Computed values

Formula; Symmetry; Case; Method; Result; experimental value
In2Te2Se; Cc, No. 9; at a temperature of 300 K; r2SCAN+rVV10; "cubic forces at classical thermal displacements percent of harmonic 21; four phonon percent of heat carrying phonons scattering 21; tunnelling percent of conductivity 4"; -
Al2TeSe2; I4_1md, No. 109; -; HSE; "electronic permittivity 5.45; refractive index 2.33; birefringence 0.060; reflectance below the gap 0.160; electronic polarisability 20.1 Å³ per formula unit"; -
TaBO4; I4_1/amd, No. 141; holes; r2SCAN+SOC; "Seebeck coefficient at 600 K (doping 1e+18 per cm³) 716 μV/K; Seebeck coefficient at 600 K (doping 1e+19 per cm³) 518 μV/K; Seebeck coefficient at 600 K (doping 1e+20 per cm³) 321 μV/K; Seebeck coefficient at 600 K (doping 1e+21 per cm³) 140 μV/K"; -
KGdS2; R-3m; -; r2SCAN+rVV10; volume 26.1 Å³ per atom; volume = 26.20 Å³/atom (303 K, diffraction)